Formula  Space group  System  observed  Theory  Remark  Result
C15 HfV2  Fd-3m  -  volume = 16.54 Å³/atom (diffraction)  BLYP  -  volume 16.8 A^3/atom
Bi2Mo2O9 (bismuth molybdenum oxide)  P21/c, #14  -  optical gap = 2.7 eV (direct transition assumed, diffuse reflectance Tauc plot)  r2SCANh  -  calculated energy band gap 3.76 eV
Mn3Ta2O8  I41/a  -  -  revPBE+D3  D3 may have made this false; in its own antiferromagnetic order  magnetic moment 0.00 Bohr magnetons per atom
KAg2SbS4  I-42m, #121  -  volume = 25.01 Å³/atom (diffraction)  BLYP  it relaxed far from the starting structure  volume 29.1 A^3/atom
TiS3  P21/m  -  band gap = 1.3 eV  SCAN  -  calculated energy band gap 0.48 eV
RbCuZrS3  Cmcm  on the r2SCAN structure  band gap = 1.44 eV (diffuse reflectance)  r2SCAN with independent particles and HSE06's gap, where absorption reaches 1 per μm  -  calculated E_g,opt 1.54 eV
BiTaO4  Pnna  -  volume = 13.72 Å³/atom (diffraction)  r²SCAN  -  volume 13.9 A^3/atom
AgBiP2S6  P-1  -  -  r2SCAN+rVV10  -  cohesive energy per atom 3.48 eV atom⁻¹
fct FePt  -  -  formation enthalpy = -45.9 kJ/mol (give or take 0.02)  MS2  -  formation energy -0.27 eV atom⁻¹
cubic SrF2  -  -  zone-centre TO phonon = 217 cm⁻¹ (fluorite, F1u mode, infrared)  BLYP  -  zone-center transverse-optic mode frequency ω_TO 191 cm-1
rock-salt PbSe  Fm-3m  -  volume = 28.67 Å³/atom (298 K, diffraction)  revPBE  -  volume 30.9 A^3/atom
Ba2BiFeS5 (barium bismuth iron sulfide)  Pnma, #62  -  -  r2SCAN+rVV10  -  formation energy -1.45 eV atom⁻¹
LaCuOSe  P4/nmm, #129  -  -  r²SCAN  -  cohesive energy per atom 5.52 eV atom⁻¹
spinel ZnGa2O4  Fd-3m  -  -  r²SCAN  the highest of several  ω_LO(q → 0) 669 cm-1
rhombohedral Bi  R-3m  -  C33 = 38.2 GPa (single crystal, 298 K, adiabatic), C44 = 11.23 GPa (single crystal, 295 K), C66 = 17.65 GPa (trigonal, single crystal)  optB88-vdW  -  elastic tensor component C33 35.0 GPa; elastic tensor component C44 12.7 GPa; elastic tensor component C66 24.3 GPa
Sm2Ti2O5S2  I4/mmm  -  band gap = 2.1 eV  r2SCANh  4f levels left out  calculated energy band gap 1.85 eV
alpha-B6O  -  -  a = 5.367, c = 12.325 Å  MS2  -  cell length a 5.355 Å; length of lattice vector c 12.285 Å
Rh-V-Sn compound Rh2VSn  I4/mmm, #139  -  a = 4.062, c = 7.291 Å (tetragonally distorted Heusler)  GGA-PBEsol  -  cell length a 4.018 Å; length of lattice vector c 7.333 Å
η′-Cu6Sn5  -  -  volume = 17.78 Å³/atom (diffraction)  rVV10  -  volume 18.9 A^3/atom
Ba6SbB3S12  P21/c, #14  -  volume = 25.59 Å³/atom (293 K, diffraction)  r²SCAN  -  volume 26.1 A^3/atom
cubic RbBH4  F-43m  -  RbBH4 (Fm-3m): bulk modulus = 14.5 GPa  B3LYP  -  bulk modulus K 12 GPa
Na3AlF6  P21/c  -  a = 5.414 Å (monoclinic alpha phase, 295 K, P21/n setting, diffraction, on the paper's own axes)  revPBE+D3  -  cell length a 5.454 Å; unit cell dimension b 5.668 Å; length of lattice vector c 9.544 Å; unit-cell angle β 124.66 deg
cubic ZrO2  -  -  ZrO2 (monoclinic, P21/c): highest zone-centre phonon = 753 cm⁻¹ (powder, Raman spectroscopy)  PET-OMat, harmonic, on a structure that the potential relaxed and DFT didn't  without LO-TO splitting  top zone-centre optical mode 545 cm-1
RbClO3  R3m  -  volume = 17.51 Å³/atom (diffraction)  vdW-DF3-opt2  -  volume 16.8 A^3/atom